Simulation summary

When Co4Si4TiV2Zr (Pm, monoclinic) is calculated with PBEsol (remark: doubtful: it includes the strain energy of another functional's geometry), the formation energy from the elements is -0.75 eV/atom.
When the ordered ZnS0.5Se0.5 (010) surface (Pmc21, orthorhombic) (20.5 Å film) is calculated with LDA, the surface energy per unit area is 0.56 J m-2.
When the (11-20) surface of Y2PtPdBi2 (R3m) (9.4 Å film) is calculated with PBE (remark: doubtful: it includes the strain energy of another functional's geometry), the surface energy per unit area is 1.05 J m-2.
When Ge_C (site 2 of 2) in C3O8Sn (C2, monoclinic) (1 in 6) is calculated with r²SCAN (remark: doubtful: it includes the strain energy of another functional's geometry), the energy of substitution is -2.71 eV.
We ran PBEsol on the FeB-type titanium monosilicide (100) surface (9.7 Å film) and found that its electronic density of states near the Fermi level (within about 0.2 eV) is 0.545 states/eV per atom.
We ran PBE0@PBE on the ordered Sn0.5Si0.5O2 (010) surface (Cmmm, orthorhombic) (12.9 Å film) and found that its computed bandgap is 4.16 eV.
When C_N (site 5 of 8) in ordered Si2.5Ge0.5N4 (Pm, monoclinic) (1 in 16) is calculated with SevenNet-0 (machine-learned potential), the energy of substitution is 3.32 eV.
When CoNiW2 (Pmmm, orthorhombic) is calculated with PBE, the lattice parameter along the a axis is 2.670 Å, the cell parameter along the b axis is 3.733 Å, the lattice constant c is 5.329 Å, the density ρ is 15.18 g/cc, the avg. NN distance r_NN is 2.645 Å and the minimum nearest-neighbour distance is 2.637 Å.
When H_i^{0} in ordered Cd0.5Hg0.5I2 (P-4m2, tetragonal) (24-atom cell, from the pure elements) is calculated with PET-MAD-S 1.6+D3(BJ) (machine-learned potential), the formation enthalpy is 1.22 eV.
When the rock-salt scandium nitride (110) surface (11.1 Å film) is calculated with PBE, the electronic density of states near the Fermi level (within about 0.2 eV) is 0.055 states/eV per atom.
When an isolated sheet of 3R-tungsten disulfide (4 layers) is calculated with LDA+SOC (remark: doubtful), the ionization energy is 5.14 eV. In experiments on WS2 (R3m), the ionisation energy is 5.74 eV (film, 1 layer).
When V_Te^{0} (next to 3 Ti) in MoSe2Te2Ti (P3m1, trigonal) (24-atom cell) is calculated with r²SCAN, the electronic density of states near the Fermi level (within about 0.4 eV) is 0.203 states/eV per atom.